## CrMnMo2 (Fm-3m)
SCAN+rVV10 results
cell volume per atom: 13 Å³/atom

## TiMo3W2PtIr (Pm)
PET-OMat-S (machine-learned potential) results
lowest zone-center optical phonon frequency (negative if imaginary): 83.10 cm⁻¹

## Mn4PbSi3Sr2 (Amm2)
PET-OMat-S (machine-learned potential) results
lowest zone-center optical phonon frequency (negative if imaginary): 73.48 cm⁻¹

## Mg6S5Te (R3)
r2SCAN results
directional harmonic mean hole mass ⟨1/m_h*⟩⁻¹: 0.958 m_0

## PdNiIn2Bi (P3m1), +0.75% biaxial strain in the (10-10) plane
r2SCAN results
c lattice constant: 5.975 angstrom
calculated density: 9.649 g/cc
average nearest-neighbor distance: 2.757 angstrom
distance from indium to the closest atom in its first coordination shell: 2.732 angstrom
longest In–neighbour distance in the first coordination sphere: 3.283 angstrom
ε_⊥ (normal to the (10-10) plane): -0.990 %

## YScAu2Cd2 (P4/mmm), +3% biaxial strain in the (110) plane
SevenNet-0 (machine-learned potential) results
cell volume per atom: 22 Å³/atom

## C2H5N3O3 (Cc)
SevenNet-l3i5+D3(BJ) (machine-learned potential) results
cell volume per atom: 9 Å³/atom
measured: volume 8.42 Å³/atom (77 K, diffraction)

## Ti5Al2C3 (R-3m)
PET-OMAD-S (machine-learned potential) results
cell volume per atom: 13 Å³/atom